Computed values

Calculations on BaCdO2 in R-3m with B3PW91 yield a calculated minimum direct band gap of 3.888 eV.
With PBEsol0, we obtain for Be2 F5 Rb1 in C2 (shear strain of +3% between the [010] and [100] directions) a calculated minimum direct band gap of 10.30 eV.
Calculations on carbonyl sulfide (COS) in R3m (at 3 GPa) with HSE06+D3 yield a calculated minimum direct band gap of 5.861 eV.
Calculations on NaS in R3m with evGW0@r2SCAN yield a calculated minimum direct band gap of 3.600 eV.
With HSE06 hybrid DFT, we obtain for K2 Na2 Se4 Zr1 in C2/m a calculated minimum direct band gap of 1.832 eV.
Calculations on Al1 Ga2 N3 in I-4m2 (at 7.5 GPa) with evGW@r2SCAN yield a calculated minimum direct band gap of 4.723 eV. In experiments on Al1 Ga2 N3 (alloy, P63mc), the band gap is 4.09 eV (film, photoluminescence peak).
Calculations on La1 O8 Ta2 Y1 in P2 ((001) plane strained biaxially by -1.2%) with DFT-LDA yield a calculated minimum direct band gap of 4.163 eV.
With HSE06 hybrid DFT, we obtain for Al1 Ir1 Mn1 Ta1 in F-43m a calculated minimum direct band gap of 1.488 eV.